Formula & Space group & Case & Theory & Remark & Result & experimental value \\
\hline
La2 N1 Ru2 Sc6 Sn4 Sr2 & P4/mmm & - & r²SCAN & - & density 5.57 g/cm³; cohesive energy 4.80 eV/atom; states at Fermi level 0.313 per eV per atom & - \\
Ba1 Cs2 O4 Si1 & Cmce & - & HSE06 & - & theoretical least direct gap 4.99 eV & - \\
Ge11 Mg4 Se24 Sn1 & P312 & - & r²SCAN & - & density 4.79 g/cm³; energy above competing phases 50 meV/atom; cohesive energy 3.33 eV/atom & - \\
RbAuSn15Te15 & P1 & - & r²SCAN & - & density 6.27 g/cm³; energy above competing phases 30 meV/atom; cohesive energy 3.00 eV/atom & - \\
Fe9 La1 Si4 & I4/mcm & (001)-oriented surface & r²SCAN & - & work function 3.21 eV & - \\
Nb2 O7 Sr2 & Fd-3m & - & r²SCAN & - & density 5.20 g/cm³; energy above competing phases 75 meV/atom; cohesive energy 6.43 eV/atom & Nb2 O7 Sr2 (Cmc21): density = 5.206 g/cm³ (from XRD lattice parameters) \\
BaBe2As2 & I4/mmm & - & HSE06 & - & theoretical band gap 0.66 eV & - \\
MoReO6 & Fm-3m & - & r²SCAN & - & volume 13.4 Å³/atom & - \\
Cs2 O3 Pb2 & I41/a & (001)-oriented surface & DD-RSH-CAM, as a correction to r²SCAN & - & ionisation energy by DD-RSH-CAM at the most stable face 4.72 eV; electron affinity by DD-RSH-CAM -0.10 eV & - \\
B1 Nb1 W2 & Cmcm & (111)-oriented surface & PBEsol & - & work function 4.69 eV & - \\
Cu2 Nd1 Si2 & I4/mmm & (112)-oriented surface & r²SCAN & - & work function 4.20 eV & - \\
Bi10MnTe7 & P3m1 & - & r²SCAN+rVV10 & - & bulk modulus 35 GPa & - \\
Be1 Mo1 O4 & I-4 & - & r²SCANh & - & theoretical least direct gap 5.55 eV; density 2.46 g/cm³; energy above competing phases 9 meV/atom & - \\
As4 Li2 Zn5 & P-42m & - & r²SCAN & - & net magnetic moment 0.00 μB/atom & - \\
Cs1 O11 U1 V3 & P-1 & - & r²SCAN & - & volume 14.9 Å³/atom & Cs1 O11 U1 V3 (P21/c): volume = 14.70 Å³/atom (diffraction) \\
B1 Pt2 & Pnnm & - & r²SCAN & - & density 16.95 g/cm³; cohesive energy 6.10 eV/atom; states at Fermi level 0.279 per eV per atom & - \\
As2 Cu1 O8 Sr2 & C2/m & - & r²SCAN+U & - & net magnetic moment 0.00 μB/atom & - \\
Co1 Ni3 Te8 & P2/m & - & r²SCAN & the magnetic order is undecided & largest atomic moment 1.27 μB; magnetisation 0.00 T; size of the spin polarisation at Fermi level 0.00 % & - \\
Li2CdSnTe4 & Pmn21 & - & r²SCAN+rVV10 & - & volume 32.5 Å³/atom & - \\
Al2 Ba1 S10 Si3 & P4/mcc & - & r²SCAN+rVV10 & - & net magnetic moment 0.00 μB/atom & - \\
TaSeS & C2 & (001) surface & r²SCAN+rVV10 & - & work function 5.58 eV & - \\
C2 Ga2 Nb2 Ta1 & P-3m1 & - & r²SCAN & - & volume 14.3 Å³/atom & - \\
ordered Ba0.5Ca0.5H2 & P21/m & - & HSE06 & - & theoretical least direct gap 4.00 eV; theoretical band gap with spin-orbit coupling 3.14 eV & - \\
N6 Sr3 U2 & C2/m & - & HSE06 & - & theoretical least direct gap 2.56 eV & - \\
Al2 Y1 & Cmmm & - & r²SCAN & - & volume 20.8 Å³/atom & - \\
Ga1 Hf1 N5 O4 Ti1 Zn6 & Cc & (010)-oriented surface & r²SCAN & - & adsorption energy of whole CH4 in r2SCAN -0.54 eV & - \\
Be4 Pd3 Pt2 & I4/mmm & - & r²SCAN & - & volume 11.7 Å³/atom & - \\
O2 Sr1 Zn1 & Pnma & - & a hybrid's calculation of manganese's light (HSE06 ΔSCF on r²SCAN+U's structure, scaled to measurement) & - & energy of Mn²⁺'s emission 2.14 eV & - \\
C3 O1 Sc1 Zr3 & Amm2 & - & r²SCAN & - & density 6.06 g/cm³; energy above competing phases 44 meV/atom; cohesive energy 7.39 eV/atom; states at Fermi level 0.21 per eV per atom & - \\
ordered Hg0.5Zn0.5O & R-3m & - & r²SCAN+rVV10 & - & volume 13.2 Å³/atom & - \\
Ga8 Li5 Na1 Sb2 Te12 & P1 & - & derived from HSE06, and from the study of doping limits (r²SCAN, against HSE06's band edges) & - & span between the two doping limits 0.58 eV & - \\
Co3 Ru1 Sn6 Te6 & R-3 & - & r²SCAN & - & net magnetic moment 0.00 μB/atom & - \\